DFT results

HSE06 predicts that ZnInGaSe3Te (P1, no. 1) (+2.4% [100] uniaxial strain) has a volume per atom of 28.2 Å^3/atom.
r2SCAN predicts that VTiTaGe3 (Imm2) has a volume per atom of 16.9 Å^3/atom.
MACE-MPA-0 (machine-learned potential) predicts that MnRhNi6 (Fmmm, no. 69) has a volume per atom of 11.7 Å^3/atom.
r2SCAN-L predicts that ThSi2-type YSi2 (I41/amd) has a volume per atom of 19.1 Å^3/atom. Experiment gives YSi2 (P6/mmm) a volume of 17.53 Å³/atom (diffraction).
r2SCAN+D3(BJ) gives SO3 (P-421c, no. 114) (pressure: 3 GPa) a volume per atom of 11.6 Å^3/atom. When SO3 (Pna21) at ambient pressure is measured, the volume is 14.49 Å³/atom (diffraction).
PBEsol gives ScNi6Zn (P-6m2, no. 187) a volume per atom of 11.6 Å^3/atom.
PET-MAD-S 1.6 (machine-learned potential) gives Zr2PbP (P63/mmc, no. 194) ((10-10) plane strained biaxially by -1%) a volume per atom of 21.9 Å^3/atom.
r2SCAN predicts that LiGeBiTe3 (P3m1, no. 156) has a volume per atom of 29.2 Å^3/atom.
EAM (force field) gives fluorite-type AuAl2 a volume per atom of 19.9 Å^3/atom. As measured, it has a volume of 18.00 Å³/atom (diffraction).
r2SCAN gives Cs4CdZnGe2 (C2/m, no. 12) a volume per atom of 40.3 Å^3/atom.
HSE06 predicts that In6TaVO8 (Pmm2, no. 25) ((001) plane strained biaxially by -1.6%) has a volume per atom of 19.7 Å^3/atom.
PET-OMat-S (machine-learned potential) gives C4H12Cl2CoN20 (P4nc, no. 104) (pressure: 8 GPa) a volume per atom of 8.4 Å^3/atom. In experiments on C4H12Cl2CoN20 (P4nc) at ambient pressure, the volume is 10.23 Å³/atom (153 K, diffraction).
PET-OMat-S (machine-learned potential) gives Ca4SbBr5 (C2/m, no. 12) (-1.5% [010] uniaxial strain) a volume per atom of 34.4 Å^3/atom.
PET-OMat-S (machine-learned potential) predicts that Nb8Re (I4/mmm) (at 16 GPa) has a volume per atom of 16.6 Å^3/atom.
PBEsol predicts that Co2AlSn (I4/mmm, no. 139) has a volume per atom of 13.1 Å^3/atom.
PET-MAD-S 1.6 (machine-learned potential) gives In5P3Sb2 (Imm2, no. 44) ((001) plane strained biaxially by +1.5%) a volume per atom of 29.4 Å^3/atom.
PBEsol predicts that OsBi6O12 (R-3, no. 148) (pressure: 12 GPa) has a volume per atom of 13.6 Å^3/atom.
PBEsol gives Mg2MnWO6 (P21/c, no. 14) a volume per atom of 10.4 Å^3/atom.
PBEsol predicts that ZrCr6Ge6 (P6/mmm, no. 191) has a volume per atom of 13.6 Å^3/atom.
PET-MAD-S 1.6+D3(BJ) (machine-learned potential) gives chalcopyrite CuBSe2 ((001) plane strained biaxially by -3%) a volume per atom of 16.2 Å^3/atom.
SCAN+rVV10 gives Hg8SeTe7 (Pmm2, no. 25) a volume per atom of 33.2 Å^3/atom.
PBEsol gives SrPbGe2O6 (Fm-3m, no. 225) (+1.5% [111] uniaxial strain) a volume per atom of 11.3 Å^3/atom.
r2SCAN gives GeSi4 (I-4m2, no. 119) a volume per atom of 20.6 Å^3/atom.
PET-OMat-S (machine-learned potential) predicts that MgLi2SiS4 (C2, no. 5) has a volume per atom of 20.6 Å^3/atom.
r2SCAN gives Rh5Al3 (Cmmm, no. 65) a volume per atom of 13.5 Å^3/atom.
PBEsol predicts that Mn2N (P63/mmc, no. 194) has a volume per atom of 8.5 Å^3/atom.
PET-OMAD-S+D3(BJ) (machine-learned potential) gives Al4GaN5 (I-4m2) a volume per atom of 10.5 Å^3/atom.
PBEsol gives Zn4SSe3 (Pmn21) a volume per atom of 21.6 Å^3/atom.
PBEsol predicts that Sr2PtO2F2 (I4/mmm, no. 139) has a volume per atom of 14.8 Å^3/atom.
PBEsol gives Sc7BiO4Se8 (I4mm, no. 107) a volume per atom of 19.2 Å^3/atom.
BEEF-vdW gives Ti2Se3 (R-3m, no. 166) (-1% [11-20] uniaxial strain) a volume per atom of 21.7 Å^3/atom.
PBEsol gives Al4SSe5 (C2/m, no. 12) a volume per atom of 20.3 Å^3/atom.